Calculated properties

We ran PBE on In3Ni (P4/mmm, No. 123) and found that its average electron speed at the Fermi level is 7.306 10⁵ m/s, its Hill-averaged shear modulus GH is 10.38 GPa, its E_Hill is 29.11 GPa, its c11 is 78.11 GPa, its c12 is 49.28 GPa and its c13 is 30.90 GPa. Experiment gives FeVO4 (P-1) an ordered moment of 4.51 μB (for Fe, the largest of three sites, along the ellipse's major axis, at 2 K, by neutron diffraction). When iron vanadate (Cmmm, No. 65) is calculated with PBEsol, the near-Fermi-level density of states (DOS, window half-width ≈ 0.2 eV) is 0.696 states/eV per atom, the spin polarisation of the electronic states near the Fermi level is -67.21 % and the maximum local spin moment is 1.409 Bohr magnetons. We ran GFN1-xTB (tight binding) on SnSi3CGe3 (Pm, No. 6) ((001)-plane biaxial strain: +1%) and found that its calculated band gap is 0.00 eV. When rubidium tetrachloropalladate (P4/mmm, No. 123) ((001)-plane biaxial strain: +2.4%) is calculated with PET-MAD-S 1.6 (machine-learned potential), the E_strain is 2.842 meV atom⁻¹ and the average in-plane normal stress (+ tensile, − compressive) is 0.553 GPa. We ran PBEsol on Cu3Co3V2 (C2/m, No. 12) and found that its calculated band gap is 0.00 eV. When ordered Zr0.5Hf0.5Ge (Immm, No. 71) is calculated with PBE, the near-Fermi-level density of states (DOS, window half-width ≈ 0.2 eV) is 0.397 states/eV per atom and the average electron speed at the Fermi level is 4.965 10⁵ m/s. When a sheet of PdPtS4 (in-plane strain: -3%, biaxial) is calculated with PBE, the ionization potential is 6.17 eV. When Ti2CaBaO6 (P4/mmm, No. 123) is calculated with r2SCAN, the unit-cell edge length a is 3.931 Å, the length of lattice vector c is 7.848 Å, the density ρ is 5.055 g/cm³, the mean nearest-neighbour distance is 2.107 Å, the shortest Ca–neighbor distance in the first coordination shell is 2.702 Å and the distance from calcium to the furthest atom in its first coordination sphere is 2.779 Å. When Al4Ga4N3As5 (Pm, No. 6) is calculated with PBEsol, the mean bond length between the N site and its 4 nearest neighbours is 2.039 Å. We ran PET-MAD-S 1.6 (machine-learned potential) on Ga4Al2N3As3 (P3m1) (-1% biaxial strain in the (0001) plane) and found that its mean atomic volume is 16.1 Å3/atom. We ran PET-OMat-S (machine-learned potential) on AlCuNi2 (P3m1, No. 156) and found that its lowest optical-branch frequency at the BZ center (negative for an imaginary mode) is 73.59 cm⁻¹. We ran LDA on LaYO3 (Cm) (+1% biaxial strain in the (001) plane) and found that its E_strain is 2.137 meV atom⁻¹ and its average in-plane normal stress (+ tensile, − compressive) is 2.503 GPa. We ran PBEsol on ordered InP0.4As0.6 (R3m, No. 160) and found that its mean atomic volume is 27.1 Å3/atom. When a sheet of SnHgBi4Te8 is calculated with r2SCAN (remark: doubtful), the CBM depth below vacuum is 5.02 eV. When Ga2InP2Sb (P3m1, No. 156) is calculated with r2SCAN, the near-Fermi-level density of states (DOS, window half-width ≈ 0.2 eV) is 0.087 states/eV per atom. When In4TeSeS2 (P3m1) is calculated with PBE+D3(BJ), the unit-cell edge length a is 4.038 Å, the length of lattice vector c is 16.52 Å, the density ρ is 5.197 g/cm³ and the mean nearest-neighbour distance is 2.649 Å.